Q: What does DFT-r2SCAN give for Bi$_{16}$O$_{25}$ (I$\bar{4}$2m)?
A: The volume is 16.6 Å3/atom.

Task: estimate the DFT-r2SCAN result for YWN$_2$ (P$\bar{1}$).
Answer: volume 11.8 Å3/atom

Task: estimate the r2SCAN+rVV10 result for Ga$_4$GeAs$_2$Se (I$\bar{4}$2m).
Answer: volume 23.0 Å3/atom

Task: estimate the r2SCANh result for Hf(CN2)2 (Pbcn).
Answer: volume 16.1 Å3/atom

Task: estimate the r2SCAN+rVV10 result for rock-salt ScN (Fm-3m) (no spin).
Answer: volume 11.3 Å3/atom
Measurements on ScN (Fm-3m) find a volume of 11.39 Å³/atom (diffraction).

Q: What does DFT-r2SCAN give for CrCoP (Pnma)?
A: The volume is 11.5 Å3/atom.

Task: estimate the DFT-r2SCAN result for AgCd$_2$GaS$_4$ (P2).
Answer: volume 23.4 Å3/atom
In the lab, AgCd2GaS4 (Pmn21) shows a volume of 23.30 Å³/atom (293 K, diffraction).

Q: What does r2SCAN+rVV10 give for SnNbS$_2$ (P6$_3$/mmc)?
A: The volume is 20.8 Å3/atom.
As measured, it has a volume of 20.78 Å³/atom (diffraction).

Q: What does r2SCAN+rVV10 give for Bi$_4$O$_4$Se$_3$ (P4/mmm)?
A: The volume is 19.4 Å3/atom.

Q: What does DFT-r2SCAN give for Mn7AuN2 (#123)?
A: The volume is 12.8 Å3/atom.

Task: estimate the r2SCAN+U result for NiCoV$_4$O$_{12}$ (C2).
Answer: volume 13.2 Å3/atom

Q: What does DFT-r2SCAN give for La11LuY12O24(O2)12 (Cm)?
A: The volume is 14.0 Å3/atom.

Task: estimate the r2SCAN+rVV10 result for HgSnS (P2$_1$/m).
Answer: volume 27.5 Å3/atom

Q: What does r2SCAN+rVV10 give for CsHg$_2$Br$_5$ (P2$_1$/m)?
A: The volume is 33.7 Å3/atom.
In experiments on it, the volume is 35.19 Å³/atom (diffraction).

Q: What does DFT-r2SCAN give for SrAu$_2$Ga$_2$ (P4/nmm)?
A: The volume is 21.4 Å3/atom.

Q: What does optB86b-vdW give for Pb$_2$IBrF$_2$ (P4mm)?
A: The volume is 24.2 Å3/atom.